In the lab, TiCo3 (Pm-3m) shows a = 3.614 Å (cubic). At the r²SCAN level, L12 TiCo3 (Pm-3m) (remark: doubtful) shows an a of 3.587 Å, a ρ of 8.086 g cm⁻³ and an avg. NN distance rNN of 2.536 Å.
At the HSE level, In2Al2PAs3 (P-4m2) (+1% biaxial strain in the (110) plane) shows an a of 4.128 Å, a cell length c of 11.81 Å, a ρ of 4.453 g cm⁻³, an avg. NN distance rNN of 2.510 Å, a shortest P nearest-neighbour distance of 2.556 Å and a distance from phosphorus to the furthest atom in its first coordination sphere of 2.556 Å.
At the r²SCAN level, Ru3 Si2 Zn1 (P4/mmm) shows an a of 2.914 Å, a cell length c of 8.965 Å, a ρ of 9.264 g cm⁻³ and an avg. NN distance rNN of 2.496 Å.
According to HSE, Ba1 Br6 Ca2 (P-31m) (+1.2% uniaxial strain along [0001]) has an a of 7.444 Å, a cell length c of 7.054 Å, a ρ of 3.418 g cm⁻³, an avg. NN distance rNN of 2.944 Å, a shortest Br nearest-neighbour distance of 2.905 Å and a distance from bromine to the furthest atom in its first coordination sphere of 3.258 Å.
According to r²SCAN, B2NAs (P-4m2) (at 5 GPa) has an a of 2.966 Å, a cell length c of 4.251 Å, a ρ of 4.908 g cm⁻³, an avg. NN distance rNN of 1.769 Å, a shortest B nearest-neighbour distance of 1.703 Å and a distance from boron to the furthest atom in its first coordination sphere of 1.703 Å.
At the r²SCAN level, zirconium germanate (ZrGeO4) (Cmmm) (-1.5% uniaxial strain along [100]) shows an a of 6.431 Å, a cell length b of 6.676 Å, a cell length c of 3.091 Å, a ρ of 5.703 g cm⁻³, an avg. NN distance rNN of 1.927 Å and a shortest O nearest-neighbour distance of 1.855 Å.
At the r²SCAN level, In2Ga3Al2As7 (R3m) shows an a of 4.097 Å, a cell length c of 70.46 Å, a ρ of 4.948 g cm⁻³ and an avg. NN distance rNN of 2.484 Å.
According to r²SCAN+rVV10, Bi2 Ge1 Se4 (R-3m) has an a of 4.090 Å, a cell length c of 39.17 Å, a ρ of 7.079 g cm⁻³, an avg. NN distance rNN of 2.836 Å, a shortest Se nearest-neighbour distance of 2.829 Å and a distance from selenium to the furthest atom in its first coordination sphere of 3.079 Å.
At the r²SCAN level, Ga3Al2P2As3 (R3m) shows an a of 3.951 Å, a cell length c of 48.40 Å, a ρ of 4.185 g cm⁻³ and an avg. NN distance rNN of 2.402 Å.
In experiments on AuSn4 (Ccce), a = 6.547, b = 11.757, c = 6.496 Å (X-ray diffraction, on the paper's own axes). In experiments on unstrained AuSn4 (η, PtSn4 type, Aea2), the density is 9.2 g/cm³. According to r²SCAN, η-AuSn4 (Ccce) (-0.8% uniaxial strain along [100]) has an a of 6.438 Å, a cell length b of 12.08 Å, a cell length c of 6.539 Å, a ρ of 8.773 g cm⁻³, an avg. NN distance rNN of 2.884 Å and a shortest Sn nearest-neighbour distance of 2.884 Å.
According to r²SCAN, SrCaPt3Zn (R3m) (+0.75% uniaxial strain along [1-100]) has an a of 5.653 Å, a cell length c of 12.53 Å, a ρ of 11.23 g cm⁻³, an avg. NN distance rNN of 2.786 Å, a shortest Sr nearest-neighbour distance of 3.095 Å and a distance from strontium to the furthest atom in its first coordination sphere of 3.425 Å.
According to GGA-PBEsol, europium dicarbide (EuC2) (I4/mmm) has an a of 3.809 Å, a cell length c of 6.412 Å, a ρ of 6.282 g cm⁻³ and an avg. NN distance rNN of 1.708 Å.
According to r²SCAN, Ba1 In3 Mg1 (I-4m2) (-1% biaxial strain in the (001) plane) has an a of 4.790 Å, a cell length c of 12.68 Å, a ρ of 5.774 g cm⁻³, an avg. NN distance rNN of 3.070 Å, a shortest Ba nearest-neighbour distance of 3.681 Å and a distance from barium to the furthest atom in its first coordination sphere of 3.974 Å.
At the r²SCAN level, Al2 O3 S3 Si2 (P1) shows an a of 5.245 Å, a cell length b of 5.269 Å, a cell length c of 6.048 Å, a ρ of 2.934 g cm⁻³ and an avg. NN distance rNN of 1.858 Å.
Measurements on AlP (zincblende, F-43m) at ambient pressure find a density of 2.42 g/cm³ (298 K). At the r²SCAN level, wurtzite AlP (P63mc) (at 3 GPa) shows an a of 3.822 Å, a cell length c of 6.282 Å, a ρ of 2.422 g cm⁻³, an avg. NN distance rNN of 2.343 Å, a shortest P nearest-neighbour distance of 2.343 Å and a distance from phosphorus to the furthest atom in its first coordination sphere of 2.352 Å.
According to r²SCAN, Ca3PbS4 (P4/mmm) (at 8 GPa) has an a of 3.945 Å, a cell length c of 11.15 Å, a ρ of 4.359 g cm⁻³, an avg. NN distance rNN of 2.754 Å, a shortest Pb nearest-neighbour distance of 2.789 Å and a distance from lead to the furthest atom in its first coordination sphere of 2.858 Å.
At the r²SCAN level, YPdGe2 (R-3m) shows an a of 4.165 Å, a cell length c of 15.37 Å, a ρ of 7.349 g cm⁻³ and an avg. NN distance rNN of 2.653 Å.
At the HSE level, Hg2 S3 Se3 Zn4 (P3m1) (-2% uniaxial strain along [0001]) shows an a of 4.069 Å, a cell length c of 19.49 Å, a ρ of 5.917 g cm⁻³, an avg. NN distance rNN of 2.403 Å, a shortest Zn nearest-neighbour distance of 2.321 Å and a distance from zinc to the furthest atom in its first coordination sphere of 2.477 Å.
According to r²SCAN, ordered MgSn0.5Ge0.5N2 (Pmn2_1) (-1% uniaxial strain along [100]) has an a of 6.467 Å, a cell length b of 5.873 Å, a cell length c of 5.339 Å, a ρ of 4.847 g cm⁻³, an avg. NN distance rNN of 1.936 Å and a shortest Ge nearest-neighbour distance of 1.859 Å.
According to r²SCAN, ordered Mg0.25Cd0.25Zn0.5S (Cm) has an a of 13.06 Å, a cell length b of 3.928 Å, a cell length c of 6.864 Å, a ρ of 3.788 g cm⁻³, an avg. NN distance rNN of 2.374 Å and a conventional unit cell angle β of 99.77 degrees.
According to r²SCAN, KAg2SbSe4 (I-42m) has an a of 7.162 Å, a cell length c of 9.015 Å, a ρ of 4.974 g cm⁻³, an avg. NN distance rNN of 2.657 Å, a shortest K nearest-neighbour distance of 3.336 Å and a distance from potassium to the furthest atom in its first coordination sphere of 3.336 Å.
At the GGA-PBEsol level, ordered AlP0.5Sb0.5 (R3m) (at 4 GPa) shows an a of 4.027 Å, a cell length c of 39.71 Å, a ρ of 3.693 g cm⁻³, an avg. NN distance rNN of 2.424 Å, a shortest P nearest-neighbour distance of 2.333 Å and a distance from phosphorus to the furthest atom in its first coordination sphere of 2.415 Å.
According to HSE, ordered ZnS0.6Te0.4 (C2) (+1.5% uniaxial strain along [010]) has an a of 12.67 Å, a cell length b of 5.796 Å, a cell length c of 8.977 Å, a ρ of 4.828 g cm⁻³, an avg. NN distance rNN of 2.420 Å and a shortest Zn nearest-neighbour distance of 2.368 Å.
At the r²SCAN+D3(BJ) level, ordered InSbS1.5Se1.5 (R3m) (-2% biaxial strain in the (0001) plane) shows an a of 3.856 Å, a cell length c of 56.65 Å, a ρ of 5.507 g cm⁻³, an avg. NN distance rNN of 2.663 Å, a shortest Sb nearest-neighbour distance of 2.638 Å and a distance from antimony to the furthest atom in its first coordination sphere of 2.973 Å.
According to r²SCAN, Ca2InGaN2 (P4mm) (at 9 GPa) has an a of 3.490 Å, a cell length c of 7.659 Å, a ρ of 5.211 g cm⁻³, an avg. NN distance rNN of 2.068 Å, a shortest Ca nearest-neighbour distance of 2.316 Å and a distance from calcium to the furthest atom in its first coordination sphere of 2.474 Å.
According to HSE, In1 S2 Sc1 (R3m) (-2.4% biaxial strain in the (0001) plane) has an a of 3.643 Å, a cell length c of 22.86 Å, a ρ of 4.244 g cm⁻³, an avg. NN distance rNN of 2.703 Å, a shortest S nearest-neighbour distance of 2.565 Å and a distance from sulfur to the furthest atom in its first coordination sphere of 2.569 Å.
At the GGA-PBEsol level, Al4 Fe1 Mn3 (P4/mmm) shows an a of 2.830 Å, a cell length c of 12.20 Å, a ρ of 5.585 g cm⁻³ and an avg. NN distance rNN of 2.497 Å.
Experiment gives FeSi (P213) a = 4.49 Å (cubic) and a density of 6.1 g/cm³ (300 K). According to r²SCAN, epsilon-FeSi (P213) has an a of 4.405 Å, a ρ of 6.524 g cm⁻³, an avg. NN distance rNN of 2.257 Å, a shortest Fe nearest-neighbour distance of 2.257 Å and a distance from iron to the furthest atom in its first coordination sphere of 2.701 Å.
According to HSE, Ag2Ga2S3Te (C2) (+1.5% biaxial strain in the (010) plane) has an a of 12.37 Å, a cell length b of 5.725 Å, a cell length c of 6.137 Å, a ρ of 4.993 g cm⁻³, an avg. NN distance rNN of 2.414 Å and a shortest Ag nearest-neighbour distance of 2.577 Å.
At the r²SCAN level, ordered Pb2SnSe0.5Te2.5 (P3m1) shows an a of 4.539 Å, a cell length c of 22.25 Å, a ρ of 7.460 g cm⁻³ and an avg. NN distance rNN of 3.185 Å.
At the r²SCAN level, wolframite-type scandium tantalate (P2/c) (-3% uniaxial strain along [010]) shows an a of 4.876 Å, a cell length b of 5.519 Å, a cell length c of 5.125 Å, a ρ of 6.985 g cm⁻³, an avg. NN distance rNN of 1.950 Å and a shortest Sc nearest-neighbour distance of 2.076 Å.
At the HSE level, Mg3Hg2Te5 (R3m) (at 1 GPa) shows an a of 4.574 Å, a cell length c of 55.56 Å, a ρ of 5.505 g cm⁻³, an avg. NN distance rNN of 2.785 Å, a shortest Hg nearest-neighbour distance of 2.811 Å and a distance from mercury to the furthest atom in its first coordination sphere of 2.823 Å.